GFN1-xTB (tight binding) run on fluorite-type cobalt disilicide (#225), under 6 GPa pressure finished: volume = 13.3 Å³/atom; vs expt.: CoSi2 (Fm-3m) at ambient pressure: volume = 12.87 Å³/atom (diffraction)
PBE run on trigonal GeReSe4 (#156), under 0.5 GPa pressure finished: density of states within about 0.2 eV of the Fermi level = 0.603 states/eV per atom, spin polarisation near the Fermi level = 62.40 %, largest spin moment on one atom = 0.795 μB
LDA run on tetragonal Ti2Fe4SnC (#123) (remark: without LO-TO splitting) finished: highest zone-center phonon frequency = 370 cm-1
r2SCAN run on orthorhombic NbNF (#31) finished: density of states within about 0.2 eV of the Fermi level = 0.301 states/eV per atom
PBEsol run on hcp Mg (P63/mmc), -2% biaxial strain in the (0001) plane (remark: doubtful) finished: energy relative to the unstrained cell = 4.762 meV/atom
HSE06@PBE run on triclinic Mg4Zr2SiGeN8 (#1) finished: calculated band gap = 3.91 eV
PET-OMat-S (machine-learned potential) run on tetragonal VMnAs (#129), (100)-plane biaxial strain: +1.5% finished: volume = 14.4 Å³/atom; vs expt.: unstrained VMnAs (P4/nmm): volume = 14.97 Å³/atom (diffraction)
PBEsol run on rhombohedral elemental antimony (#166) finished: bulk modulus = 45 GPa; vs expt.: bulk modulus = 41.1 GPa (298 K)
SCAN run on orthorhombic IrCuAl (#69) (remark: doubtful: it relaxed to a cell whose proportions differ from the given one's by over 8%) finished: density of states within about 0.2 eV of the Fermi level = 0.372 states/eV per atom
LDA run on Cu3Au-type Pt3In finished: density = 18.54 g/cm³, mean distance to the nearest neighbour = 2.809 Å, lattice constant a = 3.973 Å, mean distance from the In site to its 12 nearest neighbours = 2.809 Å; vs expt.: density = 18.33 g/cm³ (yixunite), a = 3.99 Å (Cu3Au type)
vdW-DF-C09 run on cubic CsKTeCl6 (#216), +4.5% biaxial strain parallel to (111), zero out-of-plane strain finished: hole mass (harmonic mean over directions) = 1.893 m_e, energy relative to the unstrained cell = 16.17 meV/atom, mean in-plane stress, positive in tension = 1.782 GPa
HSE06@PBE run on monoclinic In2AlPAs2 (#8), under 2 GPa pressure finished: calculated smallest direct gap = 1.311 eV